First-principles data

wurtzite AlN (P63mc) was studied in PBE+D3 (remark: doubtful: it includes the strain energy of another functional's geometry), where its enthalpy of formation equals -1.61 eV/atom. Measurements on it find a formation enthalpy of -318 kJ/mol, or -1.648 eV/atom (298.15 K).

Within PBE+D3(BJ), SnPtS2Se2 (C2/m) is found to have an enthalpy of formation of -0.46 eV/atom.

WPdGe (#189) was studied in PBEsol, where its enthalpy of formation equals 0.05 eV/atom.

MnFe<sub>2</sub>Pd<sub>2</sub>Ni<sub>7</sub> (#6) was studied in SevenNet-l3i5 (machine-learned potential), where its enthalpy of formation equals -0.06 eV/atom.

Within PBE, Ba<sub>5</sub>Ta<sub>2</sub>Nb<sub>2</sub>O<sub>15</sub> (#164) (remark: doubtful: it includes the strain energy of another functional's geometry) is found to have an enthalpy of formation of -2.92 eV/atom.

Within rVV10, IrPd2NiGe2 (P21/m) (remark: doubtful: it includes the strain energy of another functional's geometry) is found to have an enthalpy of formation of -0.29 eV/atom.

Within r2SCAN, InGaTe5 (I-4) (remark: doubtful: it includes the strain energy of another functional's geometry) is found to have an enthalpy of formation of -0.30 eV/atom.

Ba2MnFeO6 (P4/mmm) was studied in PBEsol, where its enthalpy of formation equals -2.13 eV/atom.

W3Ge2Si4 (Fmm2) was studied in PET-OMAD-S (machine-learned potential), where its enthalpy of formation equals -0.29 eV/atom.

In<sub>5</sub>GaP<sub>5</sub>Sb (#156) was studied in PET-OMat-S (machine-learned potential), where its enthalpy of formation equals -0.19 eV/atom.

Within LDA, LaNi2Si (R-3m) (remark: doubtful: it includes the strain energy of another functional's geometry) is found to have an enthalpy of formation of -0.67 eV/atom.

Li2TaNbO6 (R3) was studied in LDA (remark: doubtful: it includes the strain energy of another functional's geometry), where its enthalpy of formation equals -2.97 eV/atom.

Within PET-MAD-S 1.6 (machine-learned potential), La<sub>4</sub>N<sub>3</sub>F<sub>3</sub> (#10) is found to have an enthalpy of formation of -2.78 eV/atom.

Within LDA, InGaNAs (#160) (remark: doubtful: it includes the strain energy of another functional's geometry) is found to have an enthalpy of formation of 0.09 eV/atom.

NaInTe<sub>2</sub> (#140) was studied in MACE-MPA-0 (machine-learned potential), where its enthalpy of formation equals -0.61 eV/atom.

Within PBE, TiGeAs<sub>2</sub>O (#4) is found to have an enthalpy of formation of -0.70 eV/atom.

RhCo (#194) was studied in PBEsol, where its enthalpy of formation equals 0.09 eV/atom.

Within PBE, Na<sub>2</sub>Bi<sub>2</sub>S<sub>3</sub>O (#44) is found to have an enthalpy of formation of -0.79 eV/atom.

Within PET-OMat-S (machine-learned potential), a two-dimensional crystal of PbGeCTe (#156) (1L) (remark: doubtful: it includes the strain energy of another functional's geometry) is found to have an enthalpy of formation of 0.35 eV/atom.

Sr2AlInSn2 (P63mc) was studied in LAK (remark: doubtful: it includes the strain energy of another functional's geometry), where its enthalpy of formation equals -0.44 eV/atom.

Within LDA, MoGeSi (#107) is found to have an enthalpy of formation of -0.39 eV/atom.

Within PBE, Li<sub>2</sub>MnCoAs<sub>2</sub> (#115) (remark: doubtful) is found to have an enthalpy of formation of -0.48 eV/atom.

MgZnGe<sub>2</sub>Te<sub>6</sub> (#6) was studied in PBEsol, where its enthalpy of formation equals -0.15 eV/atom.

Within PBE, In<sub>2</sub>AlGaO<sub>6</sub> (#8) (remark: doubtful: it includes the strain energy of another functional's geometry) is found to have an enthalpy of formation of -1.82 eV/atom.

Cd<sub>2</sub>Zn<sub>4</sub>S<sub>3</sub>Te<sub>2</sub>Se (#8) was studied in PBEsol+D3(BJ) (remark: doubtful: it includes the strain energy of another functional's geometry), where its enthalpy of formation equals -0.51 eV/atom.

Within PBEsol, B2 RbI is found to have an enthalpy of formation of -1.64 eV/atom. Experiment gives RbI (Fm-3m) a formation enthalpy of -330 kJ/mol, or -1.7 eV/atom (298 K, thermochemical table).

TaNb<sub>2</sub>N<sub>3</sub> (#8) was studied in PET-OMAD-S (machine-learned potential), where its enthalpy of formation equals -1.36 eV/atom.

B<sub>4</sub>PN<sub>3</sub> (#215) was studied in SCAN, where its enthalpy of formation equals -0.67 eV/atom.

Na<sub>8</sub>HfO<sub>6</sub> (#148) was studied in WC (remark: doubtful: it includes the strain energy of another functional's geometry), where its enthalpy of formation equals -1.74 eV/atom.

BaSn<sub>3</sub> (#194) was studied in MACE-MPA-0 (machine-learned potential), where its enthalpy of formation equals -0.47 eV/atom. As measured, it has a formation enthalpy of -189 kJ/mol (relative to gray tin).

Ca2TiMnO6 (P4/mmm) was studied in PBEsol, where its enthalpy of formation equals -2.80 eV/atom.

Within PBE+D3(BJ), a two-dimensional crystal of Re<sub>3</sub>S<sub>4</sub>Cl (#2) (1L) is found to have an enthalpy of formation of -0.62 eV/atom.